compound	space group	case	experimental value	theory	remark	result
tetragonal In2HgTe4	P-42c, No. 112	-	In2HgTe4 (defect chalcopyrite (uncertain), I-4): band gap = 0.86 eV (298 K)	DFT-HSE06	-	calculated bandgap 1.42 eV
monoclinic ordered Sb2Te0.5Se2.5	P21/m, No. 11	-	-	r2SCAN+rVV10	-	cell volume per atom 28.6 Å3/atom
cubic SrCsSbO3	P213, No. 198	temperature: 300	-	DFT-r2SCAN	-	max. principal κL (300 K, BTE, r2SCAN) 0.50 W/m·K; r2SCAN-BTE orientationally averaged lattice thermal conductivity at 300 K in the isotopically pure limit 0.50 W/m·K; four-phonon scattering fraction for heat-carrying modes at 300 K from the Boltzmann transport equation with r2SCAN 16.4 %; MFP below which phonons contribute 50% of κ_lat at 300 K (r²SCAN, BTE) 6.9 nm; aa component of the lattice thermal conductivity tensor at 300 K (BTE with r2SCAN force constants) 0.50 W/m·K; component of the lattice thermal conductivity tensor along b at 300 K (DFT-r2SCAN, BTE) 0.50 W/m·K
tetradymite-type Sb2Te2Se	R-3m	-	volume = 30.32 Å³/atom (302 K, diffraction)	r2SCAN+rVV10	-	cell volume per atom 31.2 Å3/atom
SrThRu8P24	Pm-3	-	-	DFT-r2SCAN	-	formation enthalpy -0.73 eV atom⁻¹
hexagonal YCsO2	P63/mmc, No. 194	-	-	r2SCAN0, of the electrons alone, at long wavelengths	-	birefringence Δn 0.045; real part of the refractive index 1.873
hexagonal SnInCa	P63mc, No. 186	-	-	DFT-r2SCAN	-	elastic shear modulus 22 GPa; elastic modulus (E) 56 GPa
Nb4Pb3Te	P4/nmm	-	-	r2SCAN+rVV10	-	net magnetic moment μ 0.00 μB per atom
trigonal Sc4Nd3CaTe8	P-3m1, No. 164	-	-	DFT-r2SCAN	-	bulk modulus B0 60 GPa
scheelite-type sodium bismuth double tungstate	I-4, No. 82	-	-	r2SCAN+rVV10	-	cell volume per atom 13.0 Å3/atom
orthorhombic Al5Si3	Imma, No. 74	-	-	DFT-r2SCAN	-	transport spin polarization (negative if minority spins dominate) 0.00 %; minimum directional plasma frequency 0.46 eV; highest Drude plasma frequency along any direction 7.41 eV; bulk resistivity times mean free path, ρ0λ 15.3 10⁻¹⁶ Ω m²; ρλ figure of merit along the optimum axis 9.6 10⁻¹⁶ Ω m²; rms electron velocity at the Fermi level 9.50 10⁵ m/s
Cs3RbPb2Ge2	C2	-	-	r2SCAN+rVV10	-	aa component of the lattice thermal conductivity tensor at 300 K (BTE with r2SCAN force constants) 0.19 W/m·K; component of the lattice thermal conductivity tensor along b at 300 K (DFT-r2SCAN, BTE) 0.19 W/m·K; c-axis lattice thermal conductivity at 300 K from the Boltzmann transport equation with r2SCAN 0.21 W/m·K; MFP below which phonons contribute 50% of κ_lat at 300 K (r²SCAN, BTE) 12.8 nm; r2SCAN-BTE orientationally averaged lattice thermal conductivity at 300 K in the isotopically pure limit 0.20 W/m·K; four-phonon scattering fraction for heat-carrying modes at 300 K from the Boltzmann transport equation with r2SCAN 16.4 %
Tb2MnO4(PO4)	I-4m2	temperature: 300	-	r2SCAN+rVV10	-	four-phonon scattering fraction for heat-carrying modes at 300 K from the Boltzmann transport equation with r2SCAN 6.2 %; MFP below which phonons contribute 50% of κ_lat at 300 K (r²SCAN, BTE) 61.1 nm
Dy2CdTe4	Fd-3m	-	-	DFT-HSE06	4f levels left out	calculated direct band gap 0.59 eV
hexagonal Ti4SiC3 (0001) surface	P63/mmc, No. 194	-	-	DFT-PBEsol	-	E_surf 2.85 J m-2
hexagonal VIn3O4	P63, No. 173	-	-	r2SCAN+U	-	bulk modulus B0 13 GPa